First-principles data

tetragonal Sc2GaN3 (#139), cell parameters taken from Sc2AlN3 / PBEsol / average nearest-neighbor distance 2.125 Å / ⟨d⟩ from the Ga site to its 6 NNs 2.168 Å
rock-salt sodium bromide / PBEsol / Poisson's ratio (Hill) 0.263 / longitudinal sound velocity vl (polycrystalline) 3.400 km s⁻¹ / aggregate shear-wave velocity VS 1.929 km s⁻¹ / θD from the mean sound velocity 215.4 K [lab value: Poisson's ratio 0.27 (single crystal, 300 K, isotropic average of handbook single-crystal elastic constants), longitudinal speed of sound 3.284 km/s (298 K), transverse speed of sound 1.885 km/s (298 K), Debye temperature 224 K (NaCl structure, 298 K, from elastic constants)]
tetragonal TiZr2N3 (#139) / r²SCAN / V/N 11.3 Å^3/atom
low quartz (silica), -1.2% equibiaxial strain in (0001) / BKS (force field) / ΔE vs. the undeformed cell 1.088 meV atom⁻¹ / direction-averaged in-plane stress σip (positive for tension) -1.169 GPa
rhombohedral LiYSe2 (#166) / HSE06@PBE / calculated band gap 2.35 eV
macedonite (lead titanate) / PET-OMAD-S (machine-learned potential) (remark: without LO-TO splitting) / top zone-centre optical mode 647 cm^-1 [lab value: highest zone-centre phonon 794 cm⁻¹ (tetragonal, single crystal, A1(LO3) mode, Raman)]
Hf2Si (I4/mcm) / PBEsol / electronic density of states near the Fermi level (within about 0.2 eV) 0.408 states/eV per atom / Drude ħω_p (rms average over x, y and z) 3.617 eV / in-plane Drude plasma frequency 2.801 eV / c-axis unscreened plasma energy 4.854 eV / direction-averaged ρλ 18.88 10⁻¹⁶ Ω m² / (ρλ)_ab 29.35 10⁻¹⁶ Ω m²
BN (F-43m), at 4 GPa / PET-OMat-S (machine-learned potential) / orientation-averaged phonon thermal conductivity at 300 K 803.2 W m⁻¹ K⁻¹ / directionally averaged lattice thermal conductivity at 300 K without isotope scattering 1651 W m⁻¹ K⁻¹ [lab value: BN (zincblende, F-43m) at ambient pressure: thermal conductivity 7.6 W/(cm K) (298 K)]
trigonal ordered In0.5Al0.5P (#156), -1.5% equibiaxial strain in (0001) / SCAN / V/N 22.3 Å^3/atom
MgPbSnSe3 (P3m1) / PBEsol / V/N 25.2 Å^3/atom
tetragonal Co2ZrSi2 (#139) / LDA / V/N 12.9 Å^3/atom
zinc-blende CdTe (F-43m) / r²SCAN / heat of formation -0.56 eV/atom [lab value: formation enthalpy -23.5 kcal/mol (298 K)]
NaCl-type lithium hydride / LDA (remark: without LO-TO splitting) / top zone-centre optical mode 649 cm^-1 [lab value: highest zone-centre phonon 592 cm⁻¹ (zone-centre TO phonon)]
Pb2SnSe2Te (I4/mmm) / PET-MAD-S 1.6 (machine-learned potential) (remark: without LO-TO splitting) / top zone-centre optical mode 109 cm^-1
LaScP2 (P4/mmm) / PBEsol / V/N 22.7 Å^3/atom
hexagonal La2O3 (P-3m1), +1% uniaxial strain along [11-20] / PBEsol / lowest zone-center optical phonon frequency (negative if imaginary) 103.7 cm^-1 / orientation-averaged phonon thermal conductivity at 300 K 3.645 W m⁻¹ K⁻¹ / phonon thermal conductivity perpendicular to the c-axis at 300 K 3.685 W m⁻¹ K⁻¹ / κL,c(300 K) 3.566 W m⁻¹ K⁻¹ / directionally averaged lattice thermal conductivity at 300 K without isotope scattering 3.646 W m⁻¹ K⁻¹
3C-SiC (F-43m), +2% uniaxial strain along [110] / PBE / conduction-band effective mass 0.30 m₀ [lab value: unstrained SiC (cubic, F-43m): electron mass 0.345 m_e (average mass at X valley)]
cubic ordered Na0.5Li1.5S (#224) / PBEsol / Hill-averaged shear modulus GH 20.67 GPa / polycrystalline Young's modulus (Hill) 52.51 GPa / highest phonon frequency at q = 0 for the cell used in the calculation 422.4 cm^-1 / mixing energy relative to Li2S and Na2S in the Fm-3m structure 71.76 meV atom⁻¹ / Poisson's ratio (Hill) 0.271 / longitudinal sound velocity vl (polycrystalline) 6.198 km s⁻¹
trigonal ordered Cd0.5Hg0.5S0.5Se0.5 (#156) / PBE / heat of formation -0.39 eV/atom
gahnite (zinc aluminate), uniaxially strained by +0.8% along [001] / PET-OMat-S (machine-learned potential) / V/N 9.8 Å^3/atom [lab value: unstrained ZnAl2O4 (Fd-3m): volume 9.44 Å³/atom (diffraction)]
tetragonal BeHgS2 (#115) / PBEsol / V/N 19.1 Å^3/atom
Ti (P6/mmm), +1% uniaxial strain along [1-100] / PBEsol / electron-phonon coupling constant λ 0.463 / electronic MFP λe (T = 300 K) 3.188 nm [lab value: unstrained Ti (hcp, P63/mmc): electron–phonon coupling constant 0.38]
monoclinic ordered MgTe0.25Se0.75 (#8) / PET-OMAD-S (machine-learned potential) / heat of formation -1.11 eV/atom
MgCu2-type BaPd2 / PBEsol / Poisson's ratio (Hill) 0.342 / longitudinal sound velocity vl (polycrystalline) 3.749 km s⁻¹ / aggregate shear-wave velocity VS 1.835 km s⁻¹ / θD from the mean sound velocity 224.1 K